Compound & Symmetry & Case & measured & Functional & Remark & Result \\
\hline
Mg2InPN4 & Pmn21 & In on Mg's site, in equilibrium with the phases into which the crystal would decompose & - & r2SCAN with HSE06 band edges & - & defect formation energy at mid-gap -0.53 eV \\
Rb$_{2}$NaMoCl$_{6}$ (rubidium sodium molybdenum chloride) & Fm$\bar{3}$m, No. 225 & - & - & r2SCAN+SOC & - & magnetocrystalline anisotropy energy per unit volume 0.0024 MJ/m³; magnetocrystalline anisotropy (MCA) 0.0040 meV per magnetic atom \\
La$_{6}$Ir$_{2}$AsSe$_{3}$ & C2/m, No. 12 & 193Ir Mössbauer spectroscopy & - & r2SCAN+rVV10 & - & Ir quadrupole splitting 2.28 mm/s; V$_{zz}$ at the Ir nucleus 13.2 ×10²¹ V/m²; EFG asymmetry (Ir) 0.86 \\
SiAs4Se8 & F-43m & As vacancy & - & DFT-HSE06 & - & ε(3-/1-) − E$_{v}$ 0.63 eV; E$_{c}$ − ε(3-/1-) 0.40 eV \\
Fe$_{4}$Au intermetallic & I4/m, No. 87 & - & - & DFT-r2SCAN & - & V$_{zz}$ at the Au nucleus 16.6 ×10²¹ V/m²; EFG asymmetry (Au) 0.00; Au quadrupolar coupling constant C$_{Q}$ (absolute value) 219 MHz; highest ν$_{NQR}$(Au) 110 MHz \\
TiCr$_{2}$Mn$_{3}$ intermetallic & P4/mmm, No. 123 & - & - & DFT-r2SCAN & may be wrong, to judge by measurements & T$_{C}$ 2090 K; T$_{MF}$ 2710 K; Curie–Weiss θ -3230 K; magnon band width 649 meV; spin wave stiffness D 3950 meV Å²; exchange stiffness constant A$_{ex}$ 48 pJ/m \\
BaNdFe2O5 & Pmma & - & - & DFT-r2SCAN & - & slowest spin-wave velocity v$_{sw}$ 13 km s⁻¹ \\
blue gold (AuIn$_{2}$) & - & - & - & MS2 & - & elastic modulus C$_{33}$ 104 GPa; elastic modulus C$_{44}$ 27.4 GPa; elastic modulus C$_{66}$ 27.4 GPa \\
ZrPtZn intermetallic & Cmcm, No. 63 & - & - & DFT-r2SCAN & - & V$_{zz}$ at the Pt nucleus -12.7 ×10²¹ V/m²; EFG asymmetry (Pt) 0.79 \\
BiNiTeO$_{6}$ & P$\bar{3}$1c, No. 163 & - & - & DFT-HSE06 & - & magnitude of the largest Ni magnetic moment within atomic spheres 1.20 Bohr magnetons; magnitude of the largest O magnetic moment within atomic spheres 0.10 Bohr magnetons \\
Ca$_{2}$Ni$_{15}$Zn$_{2}$ intermetallic & R$\bar{3}$m, No. 166 & - & - & r2SCAN+SOC & - & magnetocrystalline anisotropy energy per unit volume 1.73 MJ/m³; magnetocrystalline anisotropy (MCA) 0.17 meV per magnetic atom; magnetocrystalline anisotropy field μ₀H_A 12 T; κ (magnetic hardness) 4.14; theoretical maximum energy product 25 kJ/m³ \\
Mg$_{2}$RhIrSn$_{4}$ intermetallic & Amm2, No. 38 & - & - & DFT-r2SCAN & - & V$_{zz}$ at the Ir nucleus -3.80 ×10²¹ V/m²; EFG asymmetry (Ir) 0.10; Ir quadrupolar coupling constant C$_{Q}$ (absolute value) 75.0 MHz; highest ν$_{NQR}$(Ir) 37.5 MHz \\
Mg$_{2}$P$_{2}$Se$_{6}$ & C2/m, No. 12 & - & - & r2SCAN+rVV10 & - & Mg root mean square displacement (1D RMSD) at 0 K 0.062 Å; P root mean square displacement (1D RMSD) at 0 K 0.046 Å; Se root mean square displacement (1D RMSD) at 0 K 0.045 Å \\
NiRhPd$_{6}$ intermetallic & P4/mmm, No. 123 & - & - & DFT-r2SCAN & - & ħω_p 4.93 eV; √⟨v_F²⟩ 3.67 ×10⁵ m/s; ρ·λ 10.0 ×10⁻¹⁶ Ω m²; minimum unscreened plasma frequency 4.44 eV; ω$_{p}$,max 5.15 eV; ρλ along the most favorable axis 8.93 ×10⁻¹⁶ Ω m² \\
AgCuAl$_{2}$O$_{4}$ (silver copper aluminum oxide) & P$\bar{6}$m2, No. 187 & - & - & r2SCAN+SOC & The undoped crystal's own electrons and holes change the coefficient by 10 μV/K or more up to 10¹⁸ per cm³ at 900 K, and the second set's often at heavier doping and lower temperature too. Those values hang on the gap, and on giving electrons and holes the same relaxation time. r2SCAN usually makes a gap too narrow. HSE06 gives these bands a gap of 2.34 eV & ratio of a-axis electrical conductivity to relaxation time at 600 K without doping 6.5e-05 ×10¹⁸ per Ω m s; ratio of c-axis electrical conductivity to relaxation time at 600 K without doping 0.00011 ×10¹⁸ per Ω m s \\
TiSnSe (titanium tin selenide) & P4/nmm, No. 129 & - & - & DFT-r2SCAN & - & A^U 1.9 \\
MnP$_{2}$S$_{8}$ & P$\bar{1}$, No. 2 & - & - & r2SCAN+rVV10 & - & electron effective mass along an axis tilted 2 degrees from [1$\bar{1}$$\bar{1}$] 3.9 m_e; effective electron mass m*$_{e}$ (∥ [110]) 8.2 m_e; electron effective mass along an axis tilted 12 degrees from [1$\bar{1}$1] 36 m_e \\
IrSi2 & Cmce & 193Ir Mössbauer spectrum & - & DFT-r2SCAN & - & Ir quadrupole splitting -0.72 mm/s; V$_{zz}$ at the Ir nucleus -4.60 ×10²¹ V/m²; EFG asymmetry (Ir) 0.31 \\
pyrite-type RuTe$_{2}$ & - & - & band gap 0.39 eV (single crystal, optical absorption) & GW (G0W0 from HSE06) & - & calculated direct gap E$_{g}$^dir 0.81 eV; calculated SOC-corrected band gap 0.70 eV; calculated minimum direct band gap with spin-orbit coupling 0.79 eV \\
PuSnBr5 & P-1 & 119Sn Mössbauer spectrum & - & r2SCAN+rVV10 & - & δ(Sn) relative to CaSnO$_{3}$ or SnO$_{2}$ 3.96 mm/s; Sn quadrupole splitting 0.57 mm/s; V$_{zz}$ at the Sn nucleus -6.77 ×10²¹ V/m²; EFG asymmetry (Sn) 0.28 \\
SrMg$_{2}$Ir$_{2}$ intermetallic & I4/mmm, No. 139 & - & - & DFT-r2SCAN & - & V$_{zz}$ at the Ir nucleus 13.5 ×10²¹ V/m²; EFG asymmetry (Ir) 0.00; Ir quadrupolar coupling constant C$_{Q}$ (absolute value) 266 MHz; highest ν$_{NQR}$(Ir) 133 MHz \\
VWCoIr intermetallic & Pmmm, No. 47 & 193Ir Mössbauer spectroscopy & - & DFT-r2SCAN & - & Ir quadrupole splitting 0.95 mm/s; V$_{zz}$ at the Ir nucleus 6.11 ×10²¹ V/m²; EFG asymmetry (Ir) 0.18 \\
Re$_{4}$O$_{9}$Cl$_{8}$ & P$\bar{1}$, No. 2 & - & - & r2SCAN+rVV10 shifted to the HSE06 gap & - & index of refraction n for 589 nm light 1.79 \\
Ca4SbAsO & I4mm & - & - & r2SCAN+SOC & - & intrinsic Seebeck coefficient along the a axis at 600 K -317 μV/K; thermoelectric power of the undoped crystal parallel to the c axis at 600 K -182 μV/K \\
Pb$_{2}$Ti$_{3}$O$_{8}$ (lead titanium oxide) & C2/m, No. 12 & $\mathrm{Al_{Ti}}$, lattice site 2a (0 0 0), growth environment most favourable for its incorporation & - & r2SCAN+rVV10 with HSE06 band edges & - & defect formation energy ΔH$_{D}$,q (q = -1, E$_{F}$ = E$_{V}$) 1.41 eV \\
ScFe2Ge2 & I4/mmm & - & - & r2SCAN+SOC & - & orbital magnetic moment of iron with spins along c 0.062 Bohr magnetons; m$_{orb}$(Sc) for M ∥ a 0.016 Bohr magnetons; m$_{orb}$(Fe) for M ∥ a 0.062 Bohr magnetons \\
foordite SnNb$_{2}$O$_{6}$ & - & $\mathrm{Cl_{O}}$, 8f position, fractional coordinates 0.07, 0.08, 0.59, synthesis conditions most favouring the defect & - & r2SCAN with HSE06 band edges & further charges may be stable & defect formation energy at mid-gap 1.10 eV \\
ThCr$_{2}$B$_{6}$ (thorium chromium boride) & Immm, No. 71 & mobile holes (h⁺) & - & HSE06+SOC & - & Seebeck coefficient (1e+18 cm⁻³ doping, 300 K) 4 μV/K; Seebeck coefficient (1e+19 cm⁻³ doping, 300 K) 4 μV/K; Seebeck coefficient (1e+20 cm⁻³ doping, 300 K) 4 μV/K; Seebeck coefficient (1e+21 cm⁻³ doping, 300 K) 4 μV/K \\
Y$_{5}$PtSb$_{2}$ (yttrium platinum antimonide) & Pnma, No. 62 & - & - & r2SCAN+rVV10 & - & V$_{zz}$ at the Pt nucleus 20.2 ×10²¹ V/m²; EFG asymmetry (Pt) 0.55 \\
Y$_{8}$IrGa$_{2}$ intermetallic & C2/m, No. 12 & - & - & DFT-r2SCAN & - & V$_{zz}$ at the Ir nucleus -3.72 ×10²¹ V/m²; EFG asymmetry (Ir) 0.20; Ir quadrupolar coupling constant C$_{Q}$ (absolute value) 73.4 MHz; highest ν$_{NQR}$(Ir) 36.9 MHz \\
LaFe$_{2}$GeSi & I4mm, No. 107 & - & - & r2SCAN+SOC & - & orbital magnetic moment of iron with spins along c 0.074 Bohr magnetons; orbital magnetic moment of silicon with spins along c -0.002 Bohr magnetons; m$_{orb}$(La) for M ∥ a -0.011 Bohr magnetons; m$_{orb}$(Fe) for M ∥ a 0.079 Bohr magnetons; m$_{orb}$(Si) for M ∥ a -0.002 Bohr magnetons \\
double perovskite Sr$_{2}$CuIrO$_{6}$ & - & - & - & r2SCAN+U & - & V$_{zz}$ at the Ir nucleus -5.54 ×10²¹ V/m²; EFG asymmetry (Ir) 0.08; Ir quadrupolar coupling constant C$_{Q}$ (absolute value) 109 MHz; highest ν$_{NQR}$(Ir) 54.7 MHz \\